1. Hf4Ta3 (#191): r2SCAN volume per atom 20 Å3/atom
2. Cs4Ag2VPS8 (#1): HSEsol volume per atom 31 Å3/atom
3. LaTiAg6 (#6): r2SCAN volume per atom 20 Å3/atom
4. Bi2ZnFeTe5 (#2): r2SCAN+rVV10 volume per atom 32 Å3/atom
5. CrGe4 (#164): r2SCAN volume per atom 21 Å3/atom
6. VSn2 (#70): r2SCAN volume per atom 21 Å3/atom; vs observed: volume 20.24 Å³/atom (diffraction)
7. TiNb3Se6 (P6322): r2SCAN+rVV10 volume per atom 20 Å3/atom
8. CoGe7 (#2): r2SCAN volume per atom 20 Å3/atom
9. 2H-moly disulfide: r2SCAN+rVV10 volume per atom 18 Å3/atom; vs observed: volume 17.86 Å³/atom (diffraction)
10. HfTiF7 (#38): r2SCAN+U volume per atom 15 Å3/atom
11. Mg3ScAlN4 (R-3m): r2SCAN volume per atom 12 Å3/atom
12. FeBeSi (#107): r2SCAN volume per atom 10 Å3/atom
13. Ca2MgP2 (#36): r2SCAN volume per atom 24 Å3/atom
14. ScSb3Te6 (#12): r2SCAN+rVV10 volume per atom 32 Å3/atom
15. elemental tin (#229): r2SCAN volume per atom 44 Å3/atom; vs observed: Sn (I41/amd): volume 27.06 Å³/atom (298 K, diffraction)
16. barium gallate (#44): r2SCAN volume per atom 16 Å3/atom